First-principles data

formula & symmetry & system & functional & remark & result & expt. \\
\hline
MoGaB4 & P6/mmm, hexagonal & - & r2SCAN & - & density of states within about 0.2 eV of the Fermi level 0.352 states/eV per atom; Drude plasma energy (mean over directions) 5.890 eV; Drude plasma energy (in the basal plane) 5.875 eV; Drude plasma energy (along c) 5.921 eV; resistivity times mean free path, ρλ (mean over directions) 9.183 10⁻¹⁶ Ω m²; resistivity times mean free path, ρλ (in the basal plane) 9.303 10⁻¹⁶ Ω m² & - \\
IrPt2Pd & P4/mmm & - & HSE06 & - & lowest optical phonon at the zone centre (negative if imaginary) 84.94 cm⁻¹ & - \\
Au2ZnSnSe3S & Cm, monoclinic & - & HSE06 & - & electron effective mass 0.12 m_e & - \\
CaP4 & P21/c, monoclinic & - & HSE06 & - & computed band gap 1.11 eV & - \\
MgCd3S3Se & P3m1 & at 1 GPa & PBEsol & - & computed smallest direct gap 1.016 eV & - \\
In2SnF4 & I4/mmm, tetragonal & on the lattice of In2PbF4 & HSEsol+SOC & - & computed smallest direct gap 2.843 eV & - \\
Pd7Al & Fm-3m, cubic & - & GFN1-xTB (tight binding) & - & bulk modulus 141 GPa & - \\
BaRh2Zn & R-3m, rhombohedral & - & r²SCAN+D3(BJ) & - & formation energy -0.31 eV/atom & - \\
Ti2NP & R3m, rhombohedral & - & PBEsol & doubtful & resistivity at 300 K 19.2 μΩ cm & - \\
CaAuP & P63/mmc & - & PBEsol & - & formation energy -0.93 eV/atom & - \\
Sb6S3Se2Te4 & Cm & at 1.5 GPa & HSE06+D3(BJ) & - & computed band gap 0.33 eV & - \\
Zr2CN & Pmma & - & PBEsol & - & formation energy -1.32 eV/atom & - \\
Ti3Nb2Zn & Cmmm, orthorhombic & - & HSE06 & doubtful: it includes the strain energy of another functional's geometry & formation energy 0.03 eV/atom & - \\
Ba3O2S & P-3m1 & - & PBEsol & - & static dielectric constant 65.2 & - \\
GeS2 & P42/nmc, tetragonal & - & rev-vdW-DF2 & - & volume 22.2 Å³/atom & GeS2 (I-42d): volume 22.88 Å³/atom (diffraction) \\
ordered PtS0.5Se0.5 & P-4m2, tetragonal & -1% uniaxial strain along [110] & HSE06 & without LO-TO splitting & highest zone-center phonon 438 cm-1 & - \\
ordered MgAl1.5In1.5 & C222, orthorhombic & - & r2SCAN & - & volume 20.7 Å³/atom & - \\
CaBi2O6 & P-31m, trigonal & - & HSE06 & - & computed band gap 2.76 eV & - \\
BaBeSbH & P3m1, trigonal & - & PBEsol & - & volume 20.5 Å³/atom & - \\
CsCl-type PdCu & - & - & PBEsol+SOC & - & formation energy -0.11 eV/atom & formation enthalpy -25.3 kJ/mol \\
InGaSbN & P4/nmm, tetragonal & - & BLYP & - & density of states within about 0.2 eV of the Fermi level 0.241 states/eV per atom & - \\
CsLiSO4 & F-43m, cubic & on the lattice of CsLiSeO4 & r2SCAN & - & mean distance to the nearest neighbour 1.844 Å; mean distance from the S site to its 4 nearest neighbours 1.488 Å & - \\
InGa3BSb5 & R3m, rhombohedral & - & HSE06 & - & computed band gap 0.00 eV & - \\
Ti2PdAl3 & R-3m, rhombohedral & on the lattice of Zr2PdAl3 & MACE-MPA-0 (machine-learned potential) & without LO-TO splitting & highest zone-center phonon 330 cm-1 & - \\
ordered AlAs0.25Sb0.75 & P-4m2, tetragonal & +2% uniaxial strain along [100], other dimensions held & HSE06 & - & computed band gap 1.45 eV & - \\
Ca2NH & R3m, rhombohedral & - & HSE06 & - & density 2.396 g/cm³; mean distance to the nearest neighbour 2.457 Å; lattice constant a 3.522 Å; lattice constant c 18.42 Å; mean distance from the Ca site to its 6 nearest neighbours 2.558 Å & - \\
CdMg2STe2 & C222, orthorhombic & - & HSE06 & - & lowest optical phonon at the zone centre (negative if imaginary) 28.03 cm⁻¹ & - \\
K2CO3 & P63/mcm, hexagonal & - & PBEsol & - & computed band gap 4.26 eV & - \\
Ti2VWN2 & P4mm, tetragonal & on the lattice of Ti2TaWN2 & r2SCAN & - & mean distance to the nearest neighbour 1.992 Å; mean distance from the V site to its 5 nearest neighbours 2.135 Å & - \\
MgCdSe2 & P-4m2 & on the lattice of MgCdS2 & LDA & - & computed band gap 1.65 eV & - \\
Mg4PtAu3Ga2 & C2, monoclinic & - & PET-OMat-S (machine-learned potential) & - & volume 19.1 Å³/atom & - \\
TaNb2Cr2Mo & Cmmm, orthorhombic & - & HSE06 & - & formation energy 0.42 eV/atom & - \\